When AlPRb (C2/m) is calculated with DFT (r2SCAN), the transverse elastic wave velocity in the polycrystal is 2.640 km/s and the Debye temperature from elastic constants is 294.2 K.

We ran PBEsol+DMFT on Co7RuTa4 (P2/m) and found that its largest long-lived d-shell local moment in the paramagnetic state is 0.270 Bohr magnetons, its largest instantaneous d-shell magnetic moment is 1.512 Bohr magnetons and its quasiparticle mass enhancement is 1.352.

We ran vdW-DF2 on MgO6Sb2 (P-31m) and found that its volume per atom is 12.5 Å^3/atom. In experiments on MgO6Sb2 (P42/mnm), the volume is 10.97 Å³/atom (diffraction).

When Co2NiSi2 (R3m) is calculated with RPA@r2SCAN (remark: doubtful: it includes the strain energy of another functional's geometry), the enthalpy of formation is -0.26 eV/atom.

When BrInTe (C2/m) is calculated with r2SCAN+D3(BJ), the enthalpy of formation is -0.77 eV/atom.

We ran PET-MAD-S 1.6 (machine-learned potential) on BaBr6Ge (Fm-3m) and found that its lowest ω_opt(Γ) (< 0 if imaginary) is -48.17 cm-1.

We ran hybrid DFT (HSE06) on Pt3Si (Pm-3m) and found that its N(E) within ~0.2 eV of E_F is 0.264 states/eV per atom, its average Fermi velocity is 3.992 10⁵ m/s, its arithmetic mean of the Voigt and Reuss shear moduli is 67.10 GPa, its E_Hill is 185.2 GPa, its elastic constant C11 is 330.4 GPa and its elastic constant C12 is 222.1 GPa.

When Ga2S3 (I41md) (under uniaxial strain of +1% in the [001] direction) is calculated with mBJ, the m_e* is 0.40 m_0.

When Ta3CoAu2Zn6 (Cmmm) is calculated with r2SCAN+rVV10 (remark: not the ground state), the volume per atom is 15.0 Å^3/atom.

When Cu3V (P63/mmc) is calculated with DFT (r2SCAN), the volume per atom is 12.5 Å^3/atom.

We ran DFT (r2SCAN) on Cl6SnZn (P312) and found that its elastic constant C33 is 81.44 GPa, its elastic constant C44 is 17.03 GPa, its Poisson's ratio (Voigt–Reuss–Hill average) is 0.308, its polycrystalline P-wave velocity is 4.303 km/s, its transverse elastic wave velocity in the polycrystal is 2.265 km/s and its Debye temperature from elastic constants is 266.9 K.

When Zr3Al4 (Immm) is calculated with DFT (r2SCAN), the volume per atom is 18.9 Å^3/atom.

When PbTa3 (I-42m) is calculated with SevenNet-l3i5 (machine-learned potential), the volume per atom is 20.1 Å^3/atom.

When Sc2Al2GaN5 (R-3m) is calculated with GW (G0W0 from HSE06), the calculated lowest direct bandgap is 3.783 eV.

We ran DFT (PBEsol) on MgZr4In5 (P4/mmm) and found that its enthalpy of formation is -0.32 eV/atom.

When CuFOSr (P4/nmm) is calculated with hybrid DFT (HSE06), the calculated lowest direct bandgap is 1.670 eV.